Computed values

W2Mn4Si5 [Ibam], (100) surface; r2SCAN (remark: on (100), N next to Mn, H to Mn and W); barrier to splitting gaseous NH3 in r2SCAN: 0.46 eV; barrier to splitting adsorbed NH3 in r2SCAN: 1.60 eV; transition-state energy for splitting NH3 in r2SCAN: 0.46 eV
Y$_{7}$MoSi$_{8}$O$_{28}$ [P1]; r2SCAN; bulk modulus: 117 GPa
Ga2SeS [P63mc], (10-17) surface; r2SCAN+rVV10 (remark: perhaps lowered by a distortion); surface energy: 0.8 J/m2
AlB2-type tantalum diboride; r2SCAN; formation energy: -0.7 eV/atom [measured: formation enthalpy = -194.7 kJ/mol, or -0.6726 eV/atom (298 K, calorimetry)]
SrAg$_{7}$FeV$_{7}$F$_{48}$ [C2/m]; r2SCANh; computed band gap: 1.2 eV
zinc-blende AlAs [F-43m]; r2SCAN+rVV10; magnetic moment: 0.0 μB/atom
HfRh$_{3}$ intermetallic [Pm$\bar{3}$m]; r2SCAN; mean energy of a set of vacancies: 2.54 eV
Ga$_{7}$AlO$_{12}$ (gallium aluminum oxide) [P$\bar{1}$]; r2SCAN; shear modulus: 84 GPa; Young's modulus: 218 GPa
B$_{37}$N$_{35}$ [P3m1]; r2SCAN; volume: 9 Å³/atom
AlWO4 [C2/m]; HSE06; formation energy: -2.5 eV/atom
Nb$_{7}$Sb (niobium antimonide) [I4/mmm]; r2SCAN; density: 8.69 g/cm³; energy above competing phases: 95 meV/atom; cohesive energy: 6.03 eV/atom; states at Fermi level: 0.91 per eV per atom
barium pentatitanate [P2$_{1}$/c]; HSE06; formation energy: -3.2 eV/atom
Zr$_{3}$Ge$_{2}$AsSeS$_{2}$ [P$\bar{4}$m2]; r2SCAN, for its lowest face; surface energy: 0.14 J/m²; work function: 4.56 eV
LaNiGa intermetallic [P2$_{1}$/c], (011) surface plane, non-spin-polarized; r2SCAN; work function: 2.6 eV
Y2Te2S [R-3m]; the study of doping limits (r2SCAN+rVV10, against HSE06's band edges); p-type doping limit above the valence-band top: 0.47 eV; n-type doping limit below the conduction-band bottom: -0.76 eV
NiMnAl$_{2}$O$_{6}$ (nickel manganese aluminum oxide) [P$\bar{1}$]; r2SCAN+U; bulk modulus: 232 GPa
BaAg$_{2}$Al$_{3}$ intermetallic [P6/mmm], (11$\bar{2}$0) surface plane; r2SCAN; surface energy: 0.8 J/m2
KZnP (potassium zinc phosphide) [P6$_{3}$/mmc]; r2SCAN; computed band gap: 1.4 eV
silver nickel oxide [C2/m]; r2SCAN; shear modulus: 25 GPa; Young's modulus: 70 GPa
Mg$_{4}$TeSe$_{3}$ [I$\bar{4}$2m]; r2SCAN+rVV10; formation energy: -1.3 eV/atom
W$_{2}$O$_{3}$(BO$_{3}$)$_{2}$ (0001) [R$\bar{3}$c]; r2SCAN; ionization potential: 8.0 eV
W$_{9}$C$_{10}$ (tungsten carbide) [P$\bar{6}$], non-spin-polarized; r2SCAN; formation energy: -0.1 eV/atom
CaFe2Si2 [I4/mmm]; r2SCAN; bulk modulus: 93 GPa
CsHf$_{4}$O$_{7}$N [C2/c]; r2SCAN; density: 7.02 g/cm³; energy above competing phases: 40 meV/atom; cohesive energy: 7.16 eV/atom